First-principles data

compound  space group  system  experimental value  method  remark  ionisation energy [eV]
ordered Ge0.5Si0.5O2 (100)  Cmmm  slab thickness = 12.1 Å  -  DFT (LDA)  -  8.44
GaAl3N3P (11-20)  P3m1  slab thickness = 6.6 Å  -  DFT-PBE  -  4.97
ordered GeS0.5Se0.5  Pmc21  isolated sheet, 1 layer thick  GeS0.5Se0.5 (alloy, Pnma): ionisation energy 5.6 eV (XPS)  rev-vdW-DF2  -  4.79
In4TeSeS2  Cm  isolated sheet, 2-layer-thick film  -  r2SCAN+D3(BJ)  doubtful  5.66
O3-NaCoO2 (11-20)  -  slab thickness = 5.9 Å  -  DFT-PBE  -  3.40
perovskite YCrO3 (001)  -  slab thickness = 10.4 Å  -  DFT (LDA)  not the ground state  4.21
In3PAsSb (100)  Imm2  slab thickness = 4.4 Å  -  hybrid DFT (HSE06)  -  5.15
wurtzite ZnS  P63mc  (10-10) surface, 9.7 Å film  ZnS (phase not stated): ionisation energy 7.5 eV (photothreshold)  hybrid DFT (HSE06)  -  6.54
Ba2OS  R-3m  (11-20) surface, 8.3 Å film  -  HSEsol  -  4.46
BP  P63/mmc  sheet, 4 layers  -  hybrid DFT (HSE06)  -  5.45
TiWO5  Pmn21  (100) surface, 7.6 Å film  -  WC  -  7.05
cubic GaP (110)  -  slab thickness = 11.5 Å  ionisation energy 5.98 eV (single crystal, (110) face, 1x1 surface)  DFT-PBEsol  -  5.30
ordered Sc2Se0.5S2.5  -  neutral S vacancy (site 3 of 5) in a sheet, supercell of 30 atoms  -  DFT-PBE  doubtful  5.09
SnSi2Ge3 (11-20)  P3m1  slab thickness 8.2 Å, H-passivated  -  DFT-PBE  -  4.59
trirutile-type MgTa2O6 (001)  -  slab thickness = 13.8 Å  -  DFT-PBE  -  7.28
rutile (TiO2)  -  (001) surface, slab thickness = 7.4 Å  ionisation energy 7.36 eV (single crystal, (001) face, photoelectron spectroscopy)  DFT-PBE  -  5.66